Calculated properties

Ruddlesden-Popper Sr2SnO4 (I4/mmm), biaxially strained by +2.4% in the (100) plane, cell otherwise fixed; rigid-ion Morse (force field) (remark: without LO-TO splitting); highest Γ-point phonon frequency: 737 cm^-1
wurtzite InSb, +1.6% (0001) biaxial strain; DFT (r2SCAN) (remark: without LO-TO splitting); highest Γ-point phonon frequency: 169 cm^-1; vs measured: unstrained InSb (zinc blende, F-43m): highest zone-centre phonon 180 cm⁻¹ (Raman spectroscopy)
InAlSbAs (R3m); DFT (PBEsol) (remark: without LO-TO splitting); highest Γ-point phonon frequency: 343 cm^-1
BaCaZr2O6 (Cmcm); MACE-MPA-0 (machine-learned potential) (remark: without LO-TO splitting); highest Γ-point phonon frequency: 734 cm^-1
calcite-type ScBO3 (R-3c); DFT (PBE) (remark: without LO-TO splitting); highest Γ-point phonon frequency: 1191 cm^-1
Pb3HgTe4 (R-3m); PET-OMat-S (machine-learned potential) (remark: without LO-TO splitting); highest Γ-point phonon frequency: 110 cm^-1
HgZnSe2 (P3m1); MACE-MPA-0 (machine-learned potential) (remark: without LO-TO splitting); highest Γ-point phonon frequency: 187 cm^-1
ScTiN2 (P4/mmm); PET-OMat-S (machine-learned potential) (remark: without LO-TO splitting); highest Γ-point phonon frequency: 581 cm^-1
WGe2 (I4/mmm), pressurized to 3 GPa; DFT (PBE) (remark: without LO-TO splitting); highest Γ-point phonon frequency: 267 cm^-1
SnGe (F-43m); DFT (PBEsol) (remark: without LO-TO splitting); highest Γ-point phonon frequency: 229 cm^-1
C11b NbSi2 (I4/mmm); PET-MAD-S 1.6 (machine-learned potential) (remark: without LO-TO splitting); highest Γ-point phonon frequency: 338 cm^-1
SnSb7 (R3m); DFT (PBE) (remark: without LO-TO splitting); highest Γ-point phonon frequency: 143 cm^-1
SnSiC2 (P3m1), at the lattice parameters of PbSiC2; PET-MAD-S 1.6 (machine-learned potential) (remark: without LO-TO splitting); highest Γ-point phonon frequency: 790 cm^-1
ScInSe3 (Cm); MACE-MPA-0 (machine-learned potential) (remark: without LO-TO splitting); highest Γ-point phonon frequency: 255 cm^-1
MoSiC2 (P3m1), under uniaxial strain of +1.5% in the [0001] direction; DFT (r2SCAN) (remark: without LO-TO splitting); highest Γ-point phonon frequency: 781 cm^-1
SnO2 (P42/nmc); PET-OMAD-S (machine-learned potential) (remark: without LO-TO splitting); highest Γ-point phonon frequency: 704 cm^-1; vs measured: SnO2 (rutile, P42/mnm): highest zone-centre phonon 779.5 cm⁻¹ (powder, 80 K, Raman spectroscopy)
cubic ZrO2 (Fm-3m); rigid-ion Morse (force field) (remark: without LO-TO splitting); highest Γ-point phonon frequency: 714 cm^-1; vs measured: ZrO2 (monoclinic, P21/c): highest zone-centre phonon 757 cm⁻¹ (highest Raman-active mode, Raman spectroscopy)
CuPt-ordered InGaAs2, biaxially strained by +4.5% in the (0001) plane, cell otherwise fixed; PET-OMat-S (machine-learned potential) (remark: without LO-TO splitting); highest Γ-point phonon frequency: 215 cm^-1
Hf3Ru2N5 (Immm); SevenNet-l3i5 (machine-learned potential) (remark: without LO-TO splitting); highest Γ-point phonon frequency: 537 cm^-1
Ga2AlAs3 (Imm2), under uniaxial strain of +0.8% in the [010] direction; DFT (PBE) (remark: without LO-TO splitting); highest Γ-point phonon frequency: 343 cm^-1
MoReS4, two-dimensional (2D) nanosheet, ε_biax = +2% in plane; DFT (LDA) (remark: without LO-TO splitting); highest Γ-point phonon frequency: 423 cm^-1
InBP2 (R3m); DFT (r2SCAN) (remark: without LO-TO splitting); highest Γ-point phonon frequency: 731 cm^-1
HfGeSi2O8 (Pm); MACE-MPA-0 (machine-learned potential) (remark: without LO-TO splitting); highest Γ-point phonon frequency: 871 cm^-1
Li2CdPb (Fm-3m), on the lattice of Li2MgPb; MACE-MPA-0 (machine-learned potential) (remark: without LO-TO splitting); highest Γ-point phonon frequency: 266 cm^-1